First-principles data

tetragonal Cr$_{2}$GeO$_{6}$ in P4$_{2}$/mnm, (100)-oriented surface
functional: DFT (r2SCAN)
surface energy: 1.2 J m⁻²

tetragonal Pt$_{3}$V$_{2}$ in I4/mmm, (001)-oriented surface
functional: DFT (PBEsol)
surface energy: 1.7 J m⁻²

orthorhombic copper germanium telluride in Imm2, (100)-oriented surface
functional: r2SCAN+rVV10
vacuum work function: 5.0 eV

W in Im-3m, (110) surface, sites: 1
functional: RPA, on RPBE's structures
ΔE_H* (RPA): -0.80 eV
RPA adsorption energy of OH: -1.11 eV
ΔE_H* − ΔE_OH* at the RPA level: 0.31 eV

rhombohedral O$_{12}$Sc$_{4}$Ti$_{3}$ in R$\bar{3}$
functional: DFT (r2SCAN)
bulk elastic modulus: 198 GPa

YAB (yttrium aluminium borate)
functional: hybrid DFT (HSE06)
calculated band gap: 7.4 eV
lab value: optical gap = 7.5 eV (ultraviolet transmission cutoff)

monoclinic Ag$_{4}$In$_{3}$O$_{32}$SbSe$_{8}$ in C2/m
functional: r2SCANh
net magnetic moment μ: 0.0 μB per atom

monoclinic OTi$_{4}$Zn$_{2}$ in C2/m, (111)-oriented surface
functional: DFT (r2SCAN)
surface energy: 1.9 J m⁻²